DFT (PBEsol) gives orthorhombic BeSnPAs (I2₁2₁2₁) (remark: without LO-TO splitting) a highest phonon wavenumber at q = 0 (without LO–TO splitting) of 565 cm⁻¹.
In experiments on MoTe2 (P63/mmc), the highest zone-centre phonon is 290 cm⁻¹ (micro-Raman). rVV10 gives hexagonal MoTe₂ (P6̄m2) (remark: without LO-TO splitting) a highest phonon wavenumber at q = 0 (without LO–TO splitting) of 273 cm⁻¹.
r2SCAN meta-GGA predicts that orthorhombic ordered Mg₀.₂Cd₀.₈Se₀.₂Te₀.₈ (Imm2) (remark: without LO-TO splitting) has a highest phonon wavenumber at q = 0 (without LO–TO splitting) of 266 cm⁻¹.
HSE06 hybrid DFT gives trigonal Pb₃SrNb₂O₉ (P3̄m1) (lattice parameters set to Ba₃SrNb₂O₉ values) (remark: without LO-TO splitting) a highest phonon wavenumber at q = 0 (without LO–TO splitting) of 886 cm⁻¹.
Measurements on unstrained CaO (Fm-3m) find a highest zone-centre phonon of 295 cm⁻¹ (infrared dielectric response). PET-OMat-S+D3(BJ) (machine-learned potential) gives rock-salt CaO ((110)-plane biaxial strain: -2%) (remark: without LO-TO splitting) a highest phonon wavenumber at q = 0 (without LO–TO splitting) of 323 cm⁻¹.
DFT (PBEsol) gives orthorhombic Mg₂PN₃ (Cmc2₁) (ε = +1% along [001], all other strain components zero) (remark: without LO-TO splitting) a highest phonon wavenumber at q = 0 (without LO–TO splitting) of 979 cm⁻¹.
DFT (PBEsol) predicts that monoclinic In₅GaAsPSb₄ (Cm) (remark: without LO-TO splitting) has a highest phonon wavenumber at q = 0 (without LO–TO splitting) of 292 cm⁻¹.
r2SCAN meta-GGA predicts that CdSnPSb (I212121) (remark: without LO-TO splitting) has a highest phonon wavenumber at q = 0 (without LO–TO splitting) of 303 cm⁻¹.
r2SCAN meta-GGA gives monoclinic ordered Hg₀.₅Zn₀.₅Se₀.₇₅Te₀.₂₅ (Pm) (lattice parameters set to Cd₂Zn₂Se₃Te values) (remark: without LO-TO splitting) a highest phonon wavenumber at q = 0 (without LO–TO splitting) of 209 cm⁻¹.
HSE06 hybrid DFT gives Sr4ZnIn (P4/mmm) (+2.4% uniaxial strain along [001]) (remark: without LO-TO splitting) a highest phonon wavenumber at q = 0 (without LO–TO splitting) of 109 cm⁻¹.
When unstrained WS2 (P63/mmc) is measured, the highest zone-centre phonon is 438.3 cm⁻¹ (powder, 300 K, infrared reflectance). MACE-MPA-0+D3(BJ) (machine-learned potential) predicts that 3R-WS₂ (R3m) (under +2.25% shear between [112̄0] and [0001]) (remark: without LO-TO splitting) has a highest phonon wavenumber at q = 0 (without LO–TO splitting) of 428 cm⁻¹.
DFT (PBEsol) predicts that hexagonal YNbN₂ (P6₃/mmc) ((0001)-plane biaxial strain: +3%) (remark: without LO-TO splitting) has a highest phonon wavenumber at q = 0 (without LO–TO splitting) of 647 cm⁻¹.
SevenNet-l3i5 (machine-learned potential) predicts that trigonal InGa₂N₂As (P3m1) (under biaxial strain of +3.6% in the (101̄0) plane, other dimensions fixed) (remark: without LO-TO splitting) has a highest phonon wavenumber at q = 0 (without LO–TO splitting) of 467 cm⁻¹.
MACE-MPA-0 (machine-learned potential) gives monoclinic AgIn₂NiBiSb (C2) (4 GPa) (remark: without LO-TO splitting) a highest phonon wavenumber at q = 0 (without LO–TO splitting) of 169 cm⁻¹.
HSE06 hybrid DFT predicts that tetragonal Rb₂In₂PbSn (P4mm) (under +5.4% shear between [001] and [110]) (remark: without LO-TO splitting) has a highest phonon wavenumber at q = 0 (without LO–TO splitting) of 139 cm⁻¹.
PET-OMat-S+D3(BJ) (machine-learned potential) predicts that orthorhombic BAlAs₂ (Pmm2) (remark: without LO-TO splitting) has a highest phonon wavenumber at q = 0 (without LO–TO splitting) of 636 cm⁻¹.
r2SCAN meta-GGA gives ZnMoN2 (P63/mmc) (+0.75% biaxial strain in the (10-10) plane) (remark: without LO-TO splitting) a highest phonon wavenumber at q = 0 (without LO–TO splitting) of 729 cm⁻¹.
DFT (PBEsol) predicts that monoclinic ordered W₀.₅Mo₀.₅Si₀.₅Ge₁.₅ (Cm) (uniaxial [100] strain of +0.5%) (remark: without LO-TO splitting) has a highest phonon wavenumber at q = 0 (without LO–TO splitting) of 346 cm⁻¹.
r2SCAN meta-GGA gives tetragonal ZnCu₂Cl₄ (I4̄2m) (16 GPa) (remark: without LO-TO splitting) a highest phonon wavenumber at q = 0 (without LO–TO splitting) of 365 cm⁻¹.
r2SCAN meta-GGA predicts that α-rhombohedral B (remark: without LO-TO splitting) has a highest phonon wavenumber at q = 0 (without LO–TO splitting) of 1194 cm⁻¹.
DFT (PBEsol) predicts that V6IrAu (Pm-3) (remark: without LO-TO splitting) has a highest phonon wavenumber at q = 0 (without LO–TO splitting) of 302 cm⁻¹.
r2SCAN meta-GGA predicts that orthorhombic RbIO₃ (Pmn2₁) (remark: without LO-TO splitting) has a highest phonon wavenumber at q = 0 (without LO–TO splitting) of 799 cm⁻¹.
r2SCAN meta-GGA predicts that rhombohedral YCd₂SbO₆ (R3) (lattice parameters set to YCd₂BiO₆ values) (remark: without LO-TO splitting) has a highest phonon wavenumber at q = 0 (without LO–TO splitting) of 658 cm⁻¹.
r2SCAN meta-GGA predicts that tetragonal CdSnO₂ (I4̄2d) (lattice parameters set to CdZnO₂ values) (remark: without LO-TO splitting) has a highest phonon wavenumber at q = 0 (without LO–TO splitting) of 497 cm⁻¹.